[r²SCAN+U+rVV10] Tl2FeCl4 (space group P21): average QTAIM charge of Tl = 0.77 e, average QTAIM charge of Fe = 1.29 e, average QTAIM charge of Cl = -0.71 e
[GW (G0W0@r²SCAN)] InAlP2 (space group P-4m2): calculated direct band gap = 2.63 eV, QP weight at the VBM = 0.77, Z_CBM = 0.80, calculated band gap including spin-orbit coupling = 2.40 eV, calculated smallest same-k valence-to-conduction gap with SOC = 2.60 eV [experiment: Al0.5In0.5P (alloy, F-43m): smallest direct gap = 2.69 eV (film, 5 K); In0.5Al0.5P (zincblende random alloy, F-43m): smallest direct gap = 2.6 eV (film, low-temperature optical absorption)]
[r2SCAN] PbBi6O4(PO4)4 (space group P-1): C45 = 6.3 GPa, C46 = 3.2 GPa, C56 = 6.6 GPa
[r²SCAN shifted to the HSE06 gap] TiFeRhAl (space group F-43m): refractive index in the long-wavelength limit = 4.91, optical dielectric constant = 24.1, index of refraction at 589 nm = 6.19, photon energy hν at the 1 per micron onset of direct absorption = 1.30 eV, calculated absorption onset relative to the band gap = 0.01 eV, photon energy hν at the 10 per micron onset of direct absorption = 1.42 eV
[r2SCAN] LiMgGe (space group Pmmn): electronic density of states at the Fermi level N(EF) = 0.14 per eV per atom
[r2SCAN] Ca2MgPt4Ga3 (space group P-4m2): shear modulus μ = 35.8 GPa, E-modulus = 97.0 GPa, Poisson ratio = 0.35, D_calc = 9.65 g/cm^3, bulk modulus B = 110 GPa, universal anisotropy = 0.39
[r²SCAN+rVV10 shifted to the HSE06 gap] SrCa2Sb2 (space group P-3m1): calculated absorption onset relative to the band gap = 0.70 eV, photon energy hν at the 10 per micron onset of direct absorption = 2.51 eV, absorption coefficient at 589 nm from direct transitions = 0.00 per μm, ideal PCE at 0.5 μm absorber thickness (direct transitions only) = 9.2 %
[HSE06] SrCo2(HAsO4)(AsO4)(OH)·H2O (space group P21/c): calculated direct band gap = 4.24 eV
[r2SCAN] TlMgVO4 (space group F-43m): formation energy = -2.31 eV per atom
[r2SCAN] Ni4Pt5Zn (space group P4/mmm): magnetisation μ0M = 0.45 T, spin polarization at the Fermi level = -58 %
[r2SCAN] Cu2Zn5 (space group C2/c): Re(ε) at 633 nm = -1.4, imaginary permittivity ε″ at 633 nm = 10
[r2SCAN] CrCo4Ni (space group P4/mmm): electronic density of states at the Fermi level N(EF) = 0.90 per eV per atom
[r2SCAN] MgAg2Al (space group P4/mmm): electric field gradient Vzz at Mg = -0.50 ×10²¹ V/m², quadrupole asymmetry parameter for magnesium = 0.00, magnitude of e²qQ/h at the Mg site = 2.41 MHz, frequency of the uppermost Mg NQR line = 0.723 MHz, electric field gradient Vzz at Ag = -2.04 ×10²¹ V/m², quadrupole asymmetry parameter for silver = 0.44
[r2SCAN] Nb2VRh (space group P42/mmc): average QTAIM charge of Nb = 0.61 e, average QTAIM charge of V = 0.63 e, average QTAIM charge of Rh = -1.85 e
[r2SCAN] LaAuZnAl2 (space group I-4m2): average QTAIM charge of La = 1.50 e, average QTAIM charge of Au = -2.17 e, average QTAIM charge of Zn = -0.75 e, average QTAIM charge of Al = 0.71 e
[r²SCAN shifted to the HSE06 gap] Yb2CuGe4O12 (space group P-1): refractive index in the long-wavelength limit = 1.71, optical dielectric constant = 2.94, index of refraction at 589 nm = 1.73, long-wavelength Δn = 0.062, 589 nm birefringence = 0.066, V-number = 62
[r²SCAN+rVV10 shifted to the HSE06 gap] TlTbP2Se6 (space group P21): refractive index for 589 nm light polarised parallel to the b-axis = 3.04, refractive index at 589 nm for light polarized at 16° to a = 3.04, refractive index at 17° from [001] at a wavelength of 589 nm = 3.13
[r²SCAN+U] Mn2FeO4 (space group C2/m): magnetisation μ0M = 0.61 T, spin polarization at the Fermi level = 100 % [experiment: Mn2FeO4 (spinel): saturation moment per atom = 0.221 μB]
[r2SCAN] MgZr2Mn (space group P4/mmm): nearest-neighbour Zr–Mn distance = 2.91 Å, NN Mg–Mg separation = 3.05 Å
[r2SCAN] MnAgZn2 (space group P4/mmm): CIE 1976 lightness = 81, CIELAB a* (+ red, − green) = 6, CIE 1976 b* coordinate = 2, C*ab = 6
[r2SCAN] ZrVCo (space group Amm2): mean atomic volume = 15.0 Å^3/atom
[r²SCAN+rVV10] Pd2HfTe3 (space group P21/m): Drude plasma frequency = 2.57 eV, RMS Fermi velocity = 3.20 ×10⁵ m/s, ρ0 × λ = 26.2 ×10⁻¹⁶ Ω m², minimum plasma frequency = 1.43 eV, ωp,max = 3.56 eV, product of bulk resistivity and mean free path (ρ0λ) along the optimal axis = 14.3 ×10⁻¹⁶ Ω m²
[r2SCAN] ScZr6In (space group P4/mmm): occupation n_5p per In atom = 2.5, EF-referenced center of mass of the occupied In 5p partial DOS = -2.28 eV
[r2SCAN] Sc2Pt3In5 (space group Cmc21): avg. Bader vol. (Sc) = 12.4 Å3, avg. Bader vol. (Pt) = 26.5 Å3, avg. Bader vol. (In) = 20.1 Å3
[r2SCAN] B20 NiSi (space group P213): reflectivity (450 nm) = 53 %, reflectivity (550 nm) = 54 %, reflectivity (633 nm) = 60 %, reflectivity (650 nm) = 60 %
[r2SCAN] Ni5Te (space group C2/m): mean atomic volume = 11.9 Å^3/atom
[r2SCAN] LaAl11 (space group I41/amd): occupation n_5d per La atom = 2.2, EF-referenced center of mass of the occupied La 5d partial DOS = -2.46 eV, occupation n_4f per La atom = 0.2, EF-referenced center of mass of the occupied La 4f partial DOS = -1.22 eV, occupation n_3p per Al atom = 2.1, EF-referenced center of mass of the occupied Al 3p partial DOS = -4.15 eV
[r2SCAN] Fe2IrGa (space group P4/mmm): NN Fe–Fe separation = 2.60 Å, nearest-neighbour Ir–Ga distance = 2.60 Å
[r²SCAN+rVV10] Ga(PHS3)(SH) (space group P1): density-of-states mass md* for holes = 5.1 m0, effective DOS Nv (T = 300 K) = 2.9e+20 per cm³, valence-band separation Ev1 − Ev2 = 0.54 eV
[r2SCAN] Ca8H2As4O (space group I4/mmm): occupation n_1s per H atom = 1.6, VBM-referenced center of mass of the occupied H 1s partial DOS = -4.22 eV, occupation n_4s per As atom = 1.8, VBM-referenced center of mass of the occupied As 4s partial DOS = -9.50 eV, occupation n_4p per As atom = 5.0, VBM-referenced center of mass of the occupied As 4p partial DOS = -1.36 eV
[r²SCAN+U] CuMg3O4 (space group Cmmm): energy above the hull (EAH) = 44 meV atom⁻¹, D_calc = 4.45 g/cm^3
[r2SCAN] Mg3Ga4Al4 (space group Immm): average QTAIM charge of Mg = 1.53 e, average QTAIM charge of Ga = -2.25 e, average QTAIM charge of Al = 1.10 e